According to PET-MAD-S 1.6 (machine-learned potential), wurtzite SiC (+1.2% biaxial strain in the (10-10) plane) has an energy relative to the unstrained cell of 4.545 meV/atom and a mean in-plane stress, positive in tension of 5.833 GPa.
At the r2SCAN level, Sc2Cd3SnO8 (Cm) shows an electron effective mass of 0.33 m_e.
According to PBE, ordered Sc0.5In0.5N (P3m1) (remark: doubtful) has a hole mass (harmonic mean over directions) of 0.577 m_e.
At the r2SCAN level, ordered Ge0.25Si0.75 (P-4m2) (+3.6% biaxial strain in the (100) plane, other dimensions held) (remark: without LO-TO splitting) shows a highest zone-center phonon of 466 cm-1. In the lab, Ge0.25Si0.75 (diamond-type random alloy, Fd-3m) shows a highest zone-centre phonon of 502 cm⁻¹ (film, 300 K, Raman scattering).